Simulation summary

Crystal	Space group	System	experiment	Functional	Result
cubic AuSb2	Pa-3	at 8 GPa	AuSb2 (Pa-3) at ambient pressure: band gap = 0 eV (a metal, no gap)	GGA-PBE	theoretical bandgap energy 0.00 eV
InAl2N3	P3m1	-	-	PET-OMAD-S (machine-learned potential)	Voigt–Reuss–Hill shear modulus 83.13 GPa; Young's modulus (Voigt–Reuss–Hill average) 214.4 GPa; elastic tensor component C11 294.6 GPa; elastic tensor component C12 109.4 GPa; elastic tensor component C13 87.98 GPa; elastic tensor component C33 370.6 GPa
tetragonal AlBN2	P-4m2	-	-	DFT-LDA	effective mass of electrons 0.43 m0
trigonal SrZn2As2	P-3m1	-	-	PET-OMat-S (machine-learned potential)	volume 23.0 Å³ per atom